Calculated properties

With Stillinger-Weber (force field), we obtain for CdZn3Se2Te2 (space group R3m) (+0.75% uniaxial strain along [11-20]) (remark: without LO-TO splitting) a top zone-centre optical mode of 308 cm⁻¹.
Calculations on Cs₆OSe₂ (space group P-3m1) (in the Cs₆OPo₂ lattice) with r2SCAN (remark: without LO-TO splitting) yield a top zone-centre optical mode of 211 cm⁻¹.
With r2SCAN, we obtain for V7Ir (space group I4/mmm) (remark: without LO-TO splitting) a top zone-centre optical mode of 317 cm⁻¹.
With PBEsol, we obtain for Al₄AsB₂Sb₅ (space group P3m1) (shear strain of +6.75% between the [0001] and [1-100] directions) (remark: without LO-TO splitting) a top zone-centre optical mode of 536 cm⁻¹.
With HSE06, we obtain for C₂LuTa (space group R-3m) (remark: without LO-TO splitting) a top zone-centre optical mode of 712 cm⁻¹.
With r2SCAN, we obtain for BaPdZn₂ (space group R-3m) (in the BaCuZn₂ lattice) (remark: without LO-TO splitting) a top zone-centre optical mode of 204 cm⁻¹.
With r2SCAN, we obtain for BeTe (space group P42/mnm) (at 1 GPa) (remark: without LO-TO splitting) a top zone-centre optical mode of 514 cm⁻¹. When BeTe (F-43m) is measured, the highest zone-centre phonon is 461 cm⁻¹ (film, Raman scattering).
With LDA, we obtain for ClN₃ (space group Cmc2₁) (remark: without LO-TO splitting) a top zone-centre optical mode of 2194 cm⁻¹.
With r2SCAN+D3(BJ), we obtain for CMg₅ (space group R-3m) (remark: without LO-TO splitting) a top zone-centre optical mode of 555 cm⁻¹.
Calculations on Mg₇S₂Se₃Te₂ (space group R3m) (biaxial ε∥ = -1%, (0001) plane) with r2SCAN (remark: without LO-TO splitting) yield a top zone-centre optical mode of 394 cm⁻¹.
With PET-OMat-S (machine-learned potential), we obtain for half-Heusler AsIrTi (remark: without LO-TO splitting) a top zone-centre optical mode of 237 cm⁻¹.
With rVV10, we obtain for Pt₂SSe₅Zr (space group P3m1) (uniaxially strained by +2.25% along [0001]) (remark: without LO-TO splitting) a top zone-centre optical mode of 291 cm⁻¹.
With r2SCAN, we obtain for Ti3Pt (space group Pm-3n) (remark: without LO-TO splitting) a top zone-centre optical mode of 308 cm⁻¹.
With HSE06, we obtain for CoIrNb (space group P6₃/mmc) (remark: without LO-TO splitting) a top zone-centre optical mode of 244 cm⁻¹.
Calculations on La₂NiSi₂Zn (space group Pmm2) with PET-OMat-S (machine-learned potential) (remark: without LO-TO splitting) yield a top zone-centre optical mode of 311 cm⁻¹.
With PBEsol, we obtain for B2 MnPd (remark: not the ground state; without LO-TO splitting) a top zone-centre optical mode of 210 cm⁻¹.
Calculations on CH₄ (space group C2/c) with HSE06+D3 (remark: without LO-TO splitting) yield a top zone-centre optical mode of 3171 cm⁻¹.
With PBEsol, we obtain for anti-K2NiF4-type Ca₄OSb₂ (remark: without LO-TO splitting) a top zone-centre optical mode of 342 cm⁻¹.
With r2SCAN, we obtain for Hg₅MgSe₂Te₄ (space group Cm) (pressure: 2 GPa) (remark: without LO-TO splitting) a top zone-centre optical mode of 282 cm⁻¹.
Calculations on GaLa₃Zn₂ (space group Cmmm) with PBEsol (remark: without LO-TO splitting) yield a top zone-centre optical mode of 150 cm⁻¹.
Calculations on antiperovskite OSnSr₃ (+2.4% biaxial strain parallel to (001), zero out-of-plane strain) with LDA (remark: without LO-TO splitting) yield a top zone-centre optical mode of 266 cm⁻¹.
With HSE06, we obtain for MoNbSi (space group P-62m) (remark: without LO-TO splitting) a top zone-centre optical mode of 465 cm⁻¹.
With MACE-MPA-0 (machine-learned potential), we obtain for TaNb2Co2Mo (space group Cmmm) (on the lattice of TaNb2W2Mo) (remark: without LO-TO splitting) a top zone-centre optical mode of 142 cm⁻¹.
Calculations on CSn₇ (space group Pmm2) (ε = +1.5% along [001], all other strain components zero) with r2SCAN (remark: without LO-TO splitting) yield a top zone-centre optical mode of 488 cm⁻¹.
Calculations on Na₃Pd (space group I4/mmm) with HSE06 (remark: without LO-TO splitting) yield a top zone-centre optical mode of 168 cm⁻¹.
With r2SCAN, we obtain for Cu2Tl2Se3S (space group C2) (at 4 GPa) (remark: without LO-TO splitting) a top zone-centre optical mode of 319 cm⁻¹.
Calculations on In₃Na (space group I4/mmm) with PET-OMAD-S (machine-learned potential) (remark: without LO-TO splitting) yield a top zone-centre optical mode of 178 cm⁻¹.
With PBEsol, we obtain for LiNbO3-type ZnTiO3 (space group R3c) (-0.8% uniaxial strain along [1-100]) (remark: without LO-TO splitting) a top zone-centre optical mode of 769 cm⁻¹.
With PBEsol, we obtain for Al3Y (space group Pm-3m) (on the lattice of Mg3Y) (remark: without LO-TO splitting) a top zone-centre optical mode of 177 cm⁻¹.
Calculations on rhombohedral Sb (+1% biaxial strain parallel to (11-20), zero out-of-plane strain) with HSE06 (remark: without LO-TO splitting) yield a top zone-centre optical mode of 167 cm⁻¹. Measurements on unstrained Sb (rhombohedral beta-phase (grey arsenic type), R-3m) find a highest zone-centre phonon of 149.2 cm⁻¹ (Raman spectroscopy).
Calculations on Cd₅Hg₂S₆Se (space group Imm2) (uniaxially strained by -2% along [100]) with PBEsol (remark: without LO-TO splitting) yield a top zone-centre optical mode of 288 cm⁻¹.
Calculations on Ga3AlN3Sb (space group Amm2) with r2SCAN (remark: without LO-TO splitting) yield a top zone-centre optical mode of 544 cm⁻¹.